berndtite (SnS2) in P-3m1, No. 164 / r2SCAN meta-GGA / static dielectric constant 12.3 [experiment: static permittivity = 17.8 (in the basal plane, infrared reflectivity)]
BaSi2O5 in Pnma, No. 62 / HSEsol / electronic permittivity 2.59
wulfenite (PbMoO4) in I41/a / HSE06+D3 (remark: D3 may have made this false) / lattice constant a 5.410 Å / lattice constant c 11.978 Å [experiment: a = 5.436 Å (tetragonal)]
C15 GdPt2 / DFT (PBE) / formation energy -1.09 eV/atom [experiment: formation enthalpy = -299.9 kJ/mol, or -1.036 eV/atom (powder, direct synthesis calorimetry)]
ZnAl2O4 spinel in Fd-3m / HSEsol / electronic permittivity 3.14
GdPdBi in F-43m, No. 216 / HSEsol (remark: in its own antiferromagnetic order) / magnetic moment 0.00 μB/atom
BaH2 in Pnma, No. 62 / MS2 / computed least direct gap 3.86 eV
jamesonite (Pb4FeSb6S14) / LAK (remark: it relaxed far from the starting structure) / lattice constant a 4.415 Å / lattice constant b 19.776 Å / lattice constant c 15.792 Å / cell angle β 93.38 degrees
CoP3 skutterudite / optB88-vdW / bulk modulus 144 GPa [experiment: bulk modulus = 152 GPa (skutterudite)]
orthorhombic GeS / SCAN / volume 21.7 Å³/atom [experiment: volume = 20.48 Å³/atom (diffraction)]
chalcopyrite CdSiAs2, on the r2SCAN structure / r²SCAN with spin-orbit coupling (remark: by independent particles and with the shift to HSE06's gap, at long wavelengths) / refractive index 3.27 / birefringence 0.0207
B2 TiOs in Pm-3m, No. 221 / r2SCAN meta-GGA / volume 14.7 Å³/atom [experiment: volume = 14.61 Å³/atom (diffraction)]